DFT results

Fe3CoPt4Ni4 (Pmm2), +1% uniaxial strain along [100] by GGA-PBE → density of states within about 0.4 eV of the Fermi energy 0.936 states/eV per atom, spin polarisation in the vicinity of the Fermi level -53.16 %, largest single-site spin moment (m_max) 3.084 Bohr magnetons, E(ε) − E(0) 0.699 meV per atom, σ (uniaxial, tension positive) 1.688 GPa
Mn3S2Se (I-4m2), spins alternating (100) planes by GGA-PBEsol → net magnetic moment μ 0.00 μB per atom
W2Mn3Si (P63/mmc), -2.4% uniaxial strain along [0001] by GGA-PBEsol → avg. transverse strain εT 0.655 %
Ga₂TeSe (P6̄m2) by HSE06@PBE → theoretical lowest direct band-gap energy E_dir 0.681 eV [measured: GaTe0.5Se0.5 (alloy, monoclinic, C2/m): band gap 1.8 eV (nanostructure, photoluminescence)]
GaFe₂As (P2₁), under biaxial strain of +1% in the (001) plane by MACE-MPA-0 (machine-learned potential) → volume 13.0 Å³/atom
RuO2 (Pa-3) by GGA-PBE (remark: doubtful: it includes the strain energy of another functional's geometry) → formation energy from the elements -0.93 eV/atom [measured: RuO2 (P42/mnm): formation enthalpy -72.8 kcal/mol (298 K)]
Tl₂Co₃CrSe₄ (P4̄m2), shear strain of +2.4% between the [110] and [001] directions by rev-vdW-DF2 (remark: doubtful) → density of states within about 0.2 eV of the Fermi energy 0.517 states/eV per atom, spin polarisation in the vicinity of the Fermi level 40.46 %, largest single-site spin moment (m_max) 2.591 Bohr magnetons, E(ε) − E(0) 0.606 meV per atom, shear stress 0.400 GPa
B1 cadmium monosulfide by rev-vdW-DF2 → crystallographic density Dx 5.882 g/cm3, ⟨dNN⟩ 2.732 Å, unit cell dimension a 5.464 Å, average Cd-site bond length (3 nearest neighbors) 2.732 Å [measured: a = 5.464 Å (powder); CdS (phase not stated): density 4.82 g/cm³ (single crystal, hexagonal, class 6mm)]